Computed values

[GGA-PBE] rock-salt LaS (space group Fm-3m): volume = 25.4 Å3/atom; vs measured: volume = 24.24 Å³/atom (diffraction)
[MACE-MPA-0 (machine-learned potential)] ScLuO3 (space group R3c): volume = 12.7 Å3/atom
[r2SCAN meta-GGA] PtNi3Si4 (space group Pm): volume = 12.7 Å3/atom
[r2SCAN meta-GGA] Ge3SiC2 (space group P3m1), at 3 GPa: volume = 14.8 Å3/atom
[GFN1-xTB (tight binding)] ordered Sn0.25Si0.75C (space group P-43m), [111] axis strained uniaxially by -0.5%: volume = 11.7 Å3/atom
[PET-OMAD-S (machine-learned potential)] hcp Ta (space group P63/mmc): volume = 18.1 Å3/atom; vs measured: Ta (P-421m): volume = 18.44 Å³/atom (295 K, diffraction)
[Tersoff (force field)] SiO2 (space group I-4), -1.5% biaxial strain in the (110) plane: volume = 16.5 Å3/atom; vs measured: unstrained SiO2 (P3221): volume = 12.58 Å³/atom (298 K, diffraction)
[revPBE] PbMgFeH6 (space group F-43m), under 16 GPa pressure: volume = 8.0 Å3/atom
[r2SCAN+D4] InGaSSe (space group P-6m2), ε_biax = -0.75% in the (0001) plane: volume = 25.3 Å3/atom
[GGA-PBE] Sc2InYN4 (space group Cmmm): volume = 12.8 Å3/atom
[GGA-PBEsol] B3PAs2 (space group Imm2), ε_biax = +0.8% in the (100) plane: volume = 13.1 Å3/atom
[GFN1-xTB (tight binding)] ordered In0.5Ga0.5P (space group P3m1): volume = 24.1 Å3/atom
[GGA-PBEsol] Ca2Ge (space group P63/mmc): volume = 25.7 Å3/atom; vs measured: Ca2Ge (P63mc): volume = 31.39 Å³/atom (diffraction)
[GGA-PBEsol] Pb2RuNbO6 (space group I4/m): volume = 12.6 Å3/atom
[GGA-PBEsol] Hf3Si3N8 (space group P-6): volume = 13.4 Å3/atom
[PET-OMAD-S (machine-learned potential)] CuAu-ordered GaAlN2 (space group P-4m2): volume = 10.9 Å3/atom
[MEAM (force field)] Pt3Cu (space group Pmmm), [001] axis strained uniaxially by +2.4%: volume = 14.5 Å3/atom
[GGA-PBE] NbSiC2 (space group P-4m2): volume = 12.5 Å3/atom
[EAM (force field)] D022 TaPd3 (space group I4/mmm): volume = 15.7 Å3/atom; vs measured: volume = 15.01 Å³/atom (diffraction)
[MACE-MPA-0 (machine-learned potential)] Li2TaNbSe6 (space group R3): volume = 23.1 Å3/atom
[PET-MAD-S 1.6 (machine-learned potential)] Rb2LiRhF6 (space group P-3m1): volume = 15.3 Å3/atom
[DFT-LDA] Sn2CSi5 (space group Cmm2), under 3 GPa pressure: volume = 19.4 Å3/atom
[GGA-PBEsol] δ2-MoN, [0001] axis strained uniaxially by +1.5%: volume = 9.8 Å3/atom; vs measured: unstrained MoN (P63mc): volume = 10.01 Å³/atom (diffraction)
[GGA-PBEsol] SnSiO4 (space group Pc), +3% biaxial strain in the (001) plane: volume = 18.1 Å3/atom
[CHGNet 0.3.0 (machine-learned potential)] matlockite-type BaFI (space group P4/nmm), +1.6% uniaxial strain along [100]: volume = 30.8 Å3/atom; vs measured: unstrained BaFI (P4/nmm): volume = 28.74 Å³/atom (diffraction)
[MACE-MPA-0 (machine-learned potential)] h-YFeO3 (space group P63/mmc), ε_biax = +1.5% in the (0001) plane (remark: not the ground state): volume = 13.4 Å3/atom; vs measured: unstrained YFeO3 (Pnma): volume = 11.19 Å³/atom (diffraction)
[GGA-PBE] C40 VSi2: volume = 12.9 Å3/atom; vs measured: volume = 12.82 Å³/atom (diffraction)
[DFT-LDA] GaAl2AsSb2 (space group P3m1), ε_biax = -1.5% in the (0001) plane: volume = 25.5 Å3/atom
[DFT-LDA] InBNP (space group P-6m2): volume = 16.5 Å3/atom
[PBE+D4] ordered K0.5Na0.5F (space group R-3m): volume = 16.1 Å3/atom
[GGA-PBEsol] bcc Au: volume = 17.0 Å3/atom; vs measured: Au (Fm-3m): volume = 16.88 Å³/atom (293 K, diffraction)
[rev-vdW-DF2] MgSnO2 (space group P4/nmm): volume = 14.9 Å3/atom